crystal; symmetry; case; experiment; method; remark; result
Mg5La2Y; I4/mmm, tetragonal; (110) surface, d_slab = 12.9 Å; -; r2SCAN+SOC; -; electron work function 3.29 eV
Pb2SnS2Se; Pm; neutral O interstitial, 24-atom cell; -; r²SCAN; -; "calculated max. energy gap near EF 0.680 eV; calculated energy of the lowest unoccupied state relative to the highest occupied state 0.680 eV"
Au3Ag7; P-1, triclinic; platinum dopant on a gold site (next to 10 Ag and 2 Au), 1-in-9 replacement; -; PET-OMat-S (machine-learned potential); -; substitutional energy 0.14 eV
FePt2Ga; I4/mmm, tetragonal; (100) surface, d_slab = 5.8 Å; -; HSE06; doubtful: the cells may be in different spin or electronic states, so their differences needn't come from the stated change; "spin polarization around the Fermi energy 13.41 %; highest spin magnetic moment among all atomic sites 3.577 μ_B"
CaIr2GaSi; P4/nmm, tetragonal; (100) surface, d_slab = 4.1 Å; -; r²SCAN; -; specific surface energy 1.57 J/m^2
Li5CaZn5Sn; Cm, monoclinic; -; -; r²SCAN; -; formation energy from the elements -0.16 eV/atom
RuAsSe; P21/c, monoclinic; (010) surface, d_slab = 9.1 Å; -; r²SCAN; -; specific surface energy 1.19 J/m^2
BaMn2Bi2; I4/mmm; -; a = 4.49, c = 14.687 Å (ThCr2Si2-type tetragonal, 300 K, powder XRD); r²SCAN; not the ground state; "lattice constant a 4.595 Å; lattice constant c 14.48 Å"
Nb14MoRh; P4/mmm, tetragonal; tantalum dopant on a niobium site (site 1 of 5), 1-in-28 replacement; -; PBEsol; -; substitutional energy -0.04 eV
Au7Ag3; C2/m, monoclinic; -; -; HSE06; doubtful: it includes the strain energy of another functional's geometry; formation energy from the elements -0.05 eV/atom
Pd3Pt2NiGe3; Pm; Ir substituting for Pt (4-fold site), 1 in 8; -; MACE-MPA-0 (machine-learned potential); -; substitutional energy 0.55 eV
Mo3P; I-42m; -; -; optB86b-vdW; -; density of states within about 0.4 eV of the Fermi energy 0.713 states/eV per atom